RbMnTe2 (I-4m2): calculated and measured properties

Lattice constant a: calculated: PBEsol 4.32 Å; PBE 4.366 Å | measured: 4.539 Å (single crystal, single-crystal X-ray diffraction)
Lattice constant c: calculated: PBE 14.8 Å; PBEsol 14.18 Å | measured: 15.055 Å (single crystal, single-crystal X-ray diffraction)